HSE06+D3 run on 1T-CrTe₂ (remark: D3 may have made this false) finished: cell volume per atom = 23.9 Å3/atom
GGA-PBE run on Bi₁₂GeO₂₀ (I23) (remark: of the electrons alone, at long wavelengths) finished: index of refraction (n) = 2.48, Δn = 0.000 [lab value: refractive index = 2.54 (single crystal, at 660 nm)]
r²SCANh run on LuNi2B2C (I4/mmm) finished: elastic tensor component C33 = 318 GPa, elastic tensor component C44 = 64.3 GPa, elastic tensor component C66 = 144 GPa [lab value: C33 = 306.8 GPa (77 K, ultrasonic phase method), C44 = 59.7 GPa (77 K, ultrasonic phase method), C66 = 157.1 GPa (77 K, ultrasonic phase method)]
r²SCANh run on PtSe₂ (P3̄m1) finished: highest Γ-point phonon frequency including LO-TO splitting = 237 cm^-1
PBE0 run on green phase BaY₂CuO₅ finished: calculated band gap = 4.57 eV
HSE06+D3 run on rock-salt UO finished: cell volume per atom = 14.0 Å3/atom [lab value: volume = 14.89 Å³/atom (diffraction)]
DFT-LDA run on Hf₂SnC MAX phase finished: cell volume per atom = 16.5 Å3/atom
revPBE run on CuSiO3·H2O (R-3) finished: calculated band gap = 0.97 eV [lab value: band gap = 3.8 eV (rhombohedral dioptase, hexahydrate, powder, 300 K, UV-VIS reflectance)]
r²SCAN+D4 run on SmCrO₃ (Pnma) (remark: 4f moments left out) finished: Cr spin moment = 2.33 μB
rev-vdW-DF2 run on Ni₃₁Si₁₂ (P321) finished: cell volume per atom = 10.9 Å3/atom [lab value: volume = 11.01 Å³/atom (diffraction)]
r²SCAN run on ZnWO₄ (P2/c) finished: ε(0) = 17.8 [lab value: static permittivity = 16.6]
PBE+D3 run on L21 Cu₂MnIn finished: Mn spin moment = 3.54 μB
HSEsol run on CaF₂ (Fm3̄m) finished: Debye temperature = 521 K [lab value: Debye temperature = 514 K (single crystal, from elastic constants, low-temperature single-crystal elastic constants)]
PET-OMATPES (a learned potential that was trained on r²SCAN), at its own relaxed structure and not DFT's run on 1T-PtS2 (P-3m1) finished: E_form = -0.44 eV per atom [lab value: formation enthalpy = -108.8 kJ/mol]
optB86b-vdW run on BaSnS2 (P21/c) finished: E_form = -1.42 eV per atom
QSGW run on B1 NaCl, on the r2SCAN structure finished: calculated minimum direct band gap = 9.78 eV [lab value: band gap = 9.1 eV]